Calculated properties

| Crystal | Space group | Functional | Cell volume per atom [Å³ per atom] | expt. |
|---|---|---|---|---|
| C1 O2 | I-42d, no. 122 | Hartree-Fock | 7 | C1 O2 (Pa-3): volume 14.82 Å³/atom (150 K, diffraction) |